First-principles data

According to N12-SX, orthorhombic In3AlAs2Sb2 (Amm2, no. 38) has a calculated minimum vertical band gap of 0.511 eV.

At the PBEsol level, rhombohedral In2ScBN4 (R3m, no. 160) shows a conduction-band effective mass of 0.15 mₑ.

According to PBEsol, rhombohedral PdAgSn6 (R-3, no. 148) has a bulk modulus of 65 GPa.

At the rVV10 level, CO2 (Pbcn) (at 6 GPa) (remark: doubtful) shows a directionally averaged hole effective mass (harmonic mean) of 2.036 mₑ.

According to HSE06, monoclinic Li4CdN2 (C2/m, no. 12) ((0001)-plane biaxial strain: +2.4%) has a calculated minimum vertical band gap of 2.527 eV, a directionally averaged hole effective mass (harmonic mean) of 1.108 mₑ and a median of the energy distribution of optical transitions of 5.025 eV.

At the r2SCAN level, TlHgF3 (Pm-3m) (remark: doubtful) shows a directionally averaged hole effective mass (harmonic mean) of 0.837 mₑ.

At the r2SCAN+SOC level, tetragonal Hg5Cu3 (P4/mmm, no. 123) shows an atomic volume of 18 A^3/atom.

At the PET-OMat-S (machine-learned potential) level, monoclinic Sr2MgCl6 (C2/m, no. 12) shows a formation energy of -2.4 eV per atom.

According to PBEsol+D3, orthorhombic CSe2 (Pbcn, no. 60) has a directionally averaged hole effective mass (harmonic mean) of 0.673 mₑ.

At the HSE06 level, monoclinic Cu2SnSeS2 (Cc, no. 9) shows an atomic volume of 21 A^3/atom.

At the LDA level, CSi7 (I-42m) shows a minimum optical phonon frequency ω_min at the Γ point (imaginary modes negative) of 167.4 cm-1.

Experiment gives unstrained Hf3S5Se (alloy, P-3m1) a band gap of 1.73 eV (300 K, optical absorption edge). According to PBEsol0, monoclinic Hf3S5Se (Cm, no. 8) (strained +1.5% in shear between [010] and [100]) has a calculated minimum vertical band gap of 2.503 eV.

According to TASK, hexagonal CsSrCO3F (P-6m2, no. 187) (remark: doubtful) has a directionally averaged hole effective mass (harmonic mean) of 2.479 mₑ.

According to MACE-MPA-0 (machine-learned potential), trigonal Cs2TaBr6 (P-3m1, no. 164) has a minimum optical phonon frequency ω_min at the Γ point (imaginary modes negative) of 24.49 cm-1.

According to GFN1-xTB (tight binding), TiPt2S2Se4 (P-3m1) (+1% biaxial strain in the (0001) plane) (remark: doubtful: it relaxed to a cell whose proportions differ from the given one's by over 8%) has a DOS within ~0.2 eV of EF of 1.190 states/eV per atom, an elastic strain energy of 0.907 meV atom⁻¹ and a ⟨σ∥⟩ (tension positive) of 0.925 GPa.

At the mBEEF level, trigonal SiGe2C (P3m1, no. 156) (remark: doubtful: it includes the strain energy of another functional's geometry) shows a formation energy of 1.0 eV per atom.